Calculated properties

1. scandium orthoaluminate (#148): LDA average volume per atom 9.8 Å3/atom; vs lab value: ScAlO3 (Pnma): volume = 9.30 Å³/atom (283 K, diffraction)
2. Cd2Se3Zn (#119): SevenNet-l3i5 (machine-learned potential) average volume per atom 27.7 Å3/atom
3. Nb3Au (Pm-3n): MACE-MPA-0 (machine-learned potential) average volume per atom 17.8 Å3/atom; vs lab value: volume = 17.73 Å³/atom (diffraction)
4. CuAu-type GaInP2: GFN1-xTB (tight binding) average volume per atom 24.1 Å3/atom
5. MoSeTe (P3m1), P3m1 order with 14% unlike pairs: rev-vdW-DF2 average volume per atom 23.0 Å3/atom
6. GaLaO6Sc2 (#146), ε_biax = -3.6% in the (10-10) plane: PET-OMAD-S+D3(BJ) (machine-learned potential) average volume per atom 11.5 Å3/atom
7. CuZr (#8), ε_biax = -2.4% in the (100) plane: EAM (force field) (remark: doubtful: it relaxed to a cell whose proportions differ from the given one's by over 8%) average volume per atom 17.8 Å3/atom
8. Cu2NiPbS4 (#82): SevenNet-0 (machine-learned potential) average volume per atom 20.1 Å3/atom
9. Ba2CaMoO6 (Fm-3m): PET-MAD-S 1.6 (machine-learned potential) average volume per atom 14.7 Å3/atom; vs lab value: volume = 14.71 Å³/atom (diffraction)
10. V3Se4 (C2/m), -1% biaxial strain in the (001) plane: PET-OMat-S (machine-learned potential) average volume per atom 17.7 Å3/atom; vs lab value: unstrained V3Se4 (C2/m): volume = 18.24 Å³/atom (diffraction)
11. BaLiAgGeSe4 (I-4), +2% uniaxial strain along [001]: WC average volume per atom 26.1 Å3/atom
12. Na3RbF4 (Cmmm): SevenNet-0 (machine-learned potential) average volume per atom 15.6 Å3/atom